DFT results

With DFT (PBEsol), we obtain for hexagonal B2Re a ΔEf of -0.5 eV per atom.
Calculations on CSi4 in I-4m2, No. 119 with DFT-LDA yield a ΔEf of 0.3 eV per atom.
With r2SCAN meta-GGA, we obtain for BrCrLiP in P3m1, No. 156 (remark: doubtful: it includes the strain energy of another functional's geometry) a ΔEf of -0.9 eV per atom.
With revTPSS, we obtain for PdPtSTe in Pmm2, No. 25 (remark: doubtful: it includes the strain energy of another functional's geometry) a ΔEf of -0.1 eV per atom.
With DFT (PBE), we obtain for a 2D sheet of Hf4S3Se5 a ΔEf of -1.4 eV per atom.
Calculations on CdHgSSe in P3m1, No. 156 with DFT-LDA yield a ΔEf of -0.4 eV per atom.
With DFT (PBEsol), we obtain for Mo3N4W in P-6m2, No. 187 a ΔEf of -0.6 eV per atom.
With DFT (PBEsol), we obtain for Ga2MgN4Sn in Pm, No. 6 a ΔEf of -0.4 eV per atom.
Calculations on NbScSi2 in Pmn21, No. 31 with MS2 (remark: doubtful: it includes the strain energy of another functional's geometry) yield a ΔEf of -0.7 eV per atom.
With PET-OMat-S (machine-learned potential), we obtain for Ge2NiPd in Pmn21, No. 31 a ΔEf of -0.3 eV per atom.
Calculations on HfNbSi8Ta6 in Amm2, No. 38 with DFT-LDA (remark: doubtful: it includes the strain energy of another functional's geometry) yield a ΔEf of -0.3 eV per atom.
Calculations on K2NiF6 in Fm-3m with MS2 yield a ΔEf of -2.3 eV per atom. As measured, K2NiF6 (Fm-3m) has a formation enthalpy of -1963 kJ/mol (at 298 K, by solution calorimetry).
With revTPSS, we obtain for HfNi4P2 in P42/mnm, No. 136 (remark: doubtful: it includes the strain energy of another functional's geometry) a ΔEf of -0.8 eV per atom.
Calculations on AsBi2SbSe3Te3 in Pm, No. 6 with r2SCAN+rVV10 (remark: doubtful: it includes the strain energy of another functional's geometry) yield a ΔEf of -0.2 eV per atom.
With MACE-MPA-0+D3(BJ) (machine-learned potential), we obtain for a 2D sheet of Bi2BrClO2 in Imma, No. 74 (1L nanosheet) a ΔEf of -1.4 eV per atom.
Calculations on AgCdIn in Fmmm, No. 69 with SevenNet-l3i5 (machine-learned potential) yield a ΔEf of 0.0 eV per atom.
Calculations on a 2D sheet of BrOTi in Pmmn, No. 59 (1L nanosheet) with rev-vdW-DF2 yield a ΔEf of -2.4 eV per atom.
With PBE+D3(BJ), we obtain for BiBr2P2V in Pm, No. 6 a ΔEf of -0.3 eV per atom.
Calculations on In6AlGaP8 in Pm with PBE+D4 (remark: doubtful: it includes the strain energy of another functional's geometry) yield a ΔEf of -0.2 eV per atom.
With DFT (PBEsol), we obtain for GaO3Sc in Cm, No. 8 (remark: doubtful) a ΔEf of -2.7 eV per atom.
With r2SCAN meta-GGA, we obtain for CHf3La2N4 in R-3m, No. 166 (remark: doubtful: it includes the strain energy of another functional's geometry) a ΔEf of -1.7 eV per atom.
With DFT (PBEsol), we obtain for Al2As2GaIn2Sb3 in Pm, No. 6 a ΔEf of -0.2 eV per atom.
With PBEsol+D3, we obtain for AlAs2Ga2Sb in Cm, No. 8 (remark: doubtful: it includes the strain energy of another functional's geometry) a ΔEf of -0.3 eV per atom.
With AM05, we obtain for AlGaIn2Te4 in I222, No. 23 a ΔEf of -0.2 eV per atom.